ordered Zr0.25Ti0.75Si (No. 8) | r2SCAN | volume: 15.6 Å³/atom
PbZn4Se3Te2 (R3m) | r²SCAN+rVV10 | volume: 27.1 Å³/atom
As1 H2 P1 Ra2 (No. 6) | TM | volume: 27.1 Å³/atom
BaAu2O4 (I41/a) | SevenNet-l3i5 (machine-learned potential) | volume: 16.1 Å³/atom [observed: volume = 15.14 Å³/atom (diffraction)]
LiAu2ZnAl (P3m1) | LAK | volume: 17.8 Å³/atom
F1 Li1 Rb2 Te1 (No. 123) | PBEsol+D3(BJ) | volume: 26.4 Å³/atom
HfTi2Al4 (I4/mmm) | PBEsol | volume: 16.7 Å³/atom
Mg2 O6 Sc1 Ta1 (No. 146), (0001) plane strained biaxially by -0.75% | r2SCAN | volume: 10.9 Å³/atom
ordered Sn0.5Ge0.5O2 (No. 119) | PBEsol | volume: 12.2 Å³/atom
I4 Li1 Sc1 (No. 10) | HSE06+D3 | volume: 35.5 Å³/atom
Ag2 Cd1 S4 Zr1 (No. 121) | PET-MAD-S 1.6+D3(BJ) (machine-learned potential) | volume: 24.1 Å³/atom
phosphorus trichloride (No. 173), pressurized to 0.5 GPa | PET-MAD-S 1.6+D3(BJ) (machine-learned potential) | volume: 27.7 Å³/atom
LiCuInGaTe4 (I-4) | r2SCAN | volume: 30.0 Å³/atom
Ag1 Au1 In2 O4 (No. 187), pressurized to 4 GPa | r2SCAN | volume: 14.3 Å³/atom
Mg2 Ni1 Sc2 (No. 139), (001) plane strained biaxially by +1% | MACE-MPA-0 (machine-learned potential) | volume: 20.6 Å³/atom
B3 Cr1 (No. 166) | PET-OMat-S (machine-learned potential) | volume: 7.9 Å³/atom
Li2CaTiO4 (I-42m) | sX-LDA | volume: 10.3 Å³/atom
Nb3 Rh2 Ti1 (No. 99) | LDA | volume: 15.7 Å³/atom
Ca1 Ga4 O8 Zn1 (No. 216) | PBEsol | volume: 11.1 Å³/atom
ordered W0.5Mo0.5Pt2 (No. 123), uniaxially strained by +0.8% along [001] | optB88-vdW | volume: 15.7 Å³/atom
HfTaPdSb3 (I212121) | LDA | volume: 20.3 Å³/atom
Fr1 K2 O4 Ta1 (No. 121) | HSE06 | volume: 22.5 Å³/atom
Co1 Fe2 Mn3 (No. 10) | PET-OMat-S (machine-learned potential) (remark: not the ground state) | volume: 10.9 Å³/atom
Ag2 Ga2 S3 Te1 (No. 5), (001) plane strained biaxially by +1.5% | r2SCAN | volume: 23.9 Å³/atom